Computed values

| Compound | Space group | System | Method | Remark | Result | observed |
|---|---|---|---|---|---|---|
| ordered Ge0.2Si0.8 | #166 | - | GGA-PBEsol | - | calculated widest DOS gap near the Fermi level EF 0.413 eV; calculated gap between the highest occupied and lowest unoccupied levels 0.413 eV | Ge0.2Si0.8 (alloy, amorphous): optical gap = 1.62 eV (film, hydrogenated (a-Si1-xGex:H), glow discharge) |
| K2MgH4 | #139 | Eu dopant on a K site, under +3.6% of biaxial strain in the (001) plane, 1 in 18 | HSE | doubtful | calculated widest DOS gap near the Fermi level EF 2.638 eV; total magnetic moment per cell 7 μ_B; maximum site-projected spin moment 6.737 μ_B | - |
| ordered WS1.75Se0.25 | #6 | - | LDA | - | calculated widest DOS gap near the Fermi level EF 0.775 eV; calculated gap between the highest occupied and lowest unoccupied levels 0.775 eV | - |
| willemite-II trisilicon tetranitride | #220 | Al dopant on a Si site, 1 in 12 | HSE03 | - | calculated widest DOS gap near the Fermi level EF 4.893 eV; calculated gap between the highest occupied and lowest unoccupied levels 0.000 eV; total magnetic moment per cell 1 μ_B; maximum site-projected spin moment 0.076 μ_B | undoped Si3N4 (amorphous): band gap = 5.0 eV (approximate value) |
| boron monophosphide | #187 | - | LDA | - | calculated widest DOS gap near the Fermi level EF 0.562 eV; calculated gap between the highest occupied and lowest unoccupied levels 0.562 eV | BP (zinc blende, F-43m): band gap = 2.0 eV |
| ordered HfNCl0.5Br0.5 | #160 | neutral Hf-site vacancy (site 2 of 2), 24-atom cell | PBE+D3(BJ) | doubtful | calculated widest DOS gap near the Fermi level EF 2.038 eV; calculated gap between the highest occupied and lowest unoccupied levels 0.183 eV | - |
| SnSSe | #109 | In dopant on a Sn site, 1 in 8 | AM05 | - | calculated widest DOS gap near the Fermi level EF 0.537 eV; calculated gap between the highest occupied and lowest unoccupied levels 0.000 eV | SnSSe (alloy, P-3m1): band gap = 1.59 eV (nanostructure, diffuse reflectance) |
| stibnite-type BiSbSe3 | - | Sn dopant on a Bi site, 25% Sn | LDA | - | calculated widest DOS gap near the Fermi level EF 0.492 eV; calculated gap between the highest occupied and lowest unoccupied levels 0.000 eV | - |